At the r2SCAN level, orthorhombic Y$_{3}$TaO$_{7}$ [C222$_{1}$] shows a mean atomic volume of 13.3 Å³/atom. In experiments on it, the volume is 13.17 Å³/atom (diffraction). According to r2SCAN, orthorhombic Ni$_{3}$Ir$_{13}$ [Amm2] has a bulk modulus K of 334 GPa. At the HSE06 level, tetragonal Ca$_{5}$Al$_{6}$V$_{4}$O$_{24}$ [I4$_{1}$22] shows a theoretical E$_{g}$ of 4.55 eV. According to HSE06, KNaC2 [Pnma] has a theoretical E$_{g}$ of 5.46 eV. At the derived from HSE06, and from the study of doping limits (r2SCAN+rVV10, against HSE06's band edges) level, orthorhombic ordered Li$_{4}$GeTe$_{0.5}$Se$_{3.5}$ [Pmn2$_{1}$] shows a width of the Fermi-level window between the doping limits of 1.15 eV. At the r2SCAN+rVV10 level, the (103) surface plane of tetragonal Ta$_{2}$Co$_{2}$GaSb [I$\bar{4}$2d] (NM calculation) shows a surface energy γ of 2.84 J m⁻². According to HSE06, tetragonal CsZnIn$_{2}$As$_{3}$ [P4$_{2}$/mmc] has a theoretical E$_{g}$ of 0.46 eV. According to PBEsol with ACBN0's U's, rhombohedral Y$_{3}$MoO$_{6}$ [R$\bar{3}$] has an average p-shell U value of the most electronegative anion from the ACBN0 functional of 8.2 eV.